ScSnTe (P4/nmm), (100) surface, 10.1 Å film by DFT-PBEsol => E_vac − E_F 4.4 eV
Ta₁₁NbSe₄₈I₄ (P2) by DFT-r2SCAN => directional harmonic mean hole mass ⟨1/m_h*⟩⁻¹ 0.898 m_e, highest Gamma-point phonon wavenumber of the calculated cell 311.1 cm⁻¹
HfTiMoCu (P4mm) by DFT-PBEsol => near-Fermi-level density of states (DOS, window half-width ≈ 0.2 eV) 0.891 states/eV per atom, average Fermi velocity 3.541 10⁵ m/s, polycrystalline shear modulus in the Voigt-Reuss-Hill approximation 52.10 GPa, VRH Young's modulus 140.3 GPa, elastic stiffness coefficient c11 237.6 GPa, elastic stiffness coefficient c12 131.7 GPa
Ti₅Pt₄Pd(110) (P4/mmm), 3.9 Å thick by DFT-r2SCAN => surface energy 2.1 J/m²
KTlCl2 (R3m), (11-20) surface, 10.8 Å film by DFT-HSE06 => theoretical VBM–CBM gap 4.8 eV
Cd₅Hg₂S₆Se (Imm2), neutral cadmium vacancy (site 3 of 5), supercell size: 28 atoms by DFT-PBEsol (remark: doubtful: the moment doesn't fit the electron count, so bands are partly filled on this k-mesh) => total magnetic moment per cell 1.153 μB, maximum local spin moment 0.194 μB
W₃FeS₄ (P-1) by MACE-MPA-0 (machine-learned potential) => ΔE_f -0.3 eV per atom
ZnMoO4 (P2/c), (110) surface, 3.6 Å film by DFT-HSE06 => theoretical smallest direct gap 4.908 eV [experimental value: ZnMoO4 (P2/c): optical gap 3.17 eV (at an unstated temperature, by optical absorption, on a powder of microcrystals)]
CePtBi (F-43m), palladium dopant on a platinum site, 1 out of 8 by DFT-r2SCAN (remark: doubtful: the cell isn't fully relaxed) => near-Fermi-level density of states (DOS, window half-width ≈ 0.4 eV) 0.490 states/eV per atom, electron spin polarization in an energy window around E_F 87.53 %, total magnetic moment per cell 7.968 μB, maximum local spin moment 0.971 μB
In3GaAs4 (Amm2), Al substituting for Ga, 1 in 4 by DFT-r2SCAN => cell parameter a 4.239 Å, lattice parameter b 16.94 Å, lattice constant c 12.02 Å, average bond length at the dopant site (4 nearest neighbors) 2.495 Å, relative change in mean atomic volume -0.037 %
CaScS₂ (R-3m), magnesium dopant on a calcium site, 1 out of 7 by TPSS (remark: doubtful: it includes the strain energy of another functional's geometry) => ΔE_sub 1.7 eV
K₂CdSnS₄(100) (C2), 10.6 Å thick by DFT (LDA) => theoretical smallest direct gap 1.745 eV
Pd₂Se₃ (Cmcm), nanosheet, number of layers: 1 by GW (G₀W₀@r2SCAN) => theoretical smallest direct gap 1.595 eV
La₆NO₅ (C2/m) by HSEsol => theoretical VBM–CBM gap 0.0 eV
Ba₃Ta₂TiO₉ (P-3m1) by PBEsol+DMFT => largest paramagnetic-state d-shell local moment at long times 0.391 μB, largest instantaneous d-shell magnetic moment 1.369 μB, quasiparticle mass renormalisation 1.355
SrBi₂O₄ (C2/m), selenium dopant on an oxygen site (site 2 of 4), 1 out of 16 by r2SCAN+rVV10 => d_avg (doped site to nearest atom) 2.584 Å, relative change in mean atomic volume 10.51 %
La₆In₂C (Fm-3m), neutral antisite indium on the lanthanum sublattice, supercell size: 36 atoms by DFT-r2SCAN (remark: doubtful: the result may have an error that comes from the set-up or the analysis) => mean radial shift ⟨Δr⟩ of the defect's first neighbours (negative if inward) -0.101 Å
ScCuOS (P4/nmm) by DFT-r2SCAN => theoretical smallest direct gap 1.883 eV
TiNb₃(110) (Fm-3m), 9.2 Å thick by DFT-r2SCAN => E_vac − E_F 4.5 eV
MgAg2GeSe4 (I-4), (100) surface, 8.9 Å film by DFT-HSE06 (remark: doubtful: it includes the strain energy of another functional's geometry) => surface energy 0.5 J/m²
AuCrTe₂ (R-3m) by DFT-PBEsol => near-Fermi-level density of states (DOS, window half-width ≈ 0.2 eV) 0.218 states/eV per atom, average Fermi velocity 3.241 10⁵ m/s, electron spin polarization in an energy window around E_F 26.49 %, maximum local spin moment 2.988 μB
Sc₄InAl₃N₈ (R3m), magnesium dopant on a scandium site (site 2 of 4), with 8.33% magnesium by mTASK => theoretical largest energy gap near the Fermi level 1.662 eV, theoretical gap between the highest occupied and lowest unoccupied levels 0.000 eV
Cs₆AlSb₃ (P2₁/m) by DFT-HSE06 => theoretical VBM–CBM gap 1.1 eV
Fe₂CoPd₃(110) (P4/mmm), 5.6 Å thick by HSE12s (remark: doubtful: the cells may be in different spin or electronic states, so their differences needn't come from the stated change) => near-Fermi-level density of states (DOS, window half-width ≈ 0.2 eV) 0.225 states/eV per atom, electron spin polarization in an energy window around E_F -1.06 %, maximum local spin moment 3.690 μB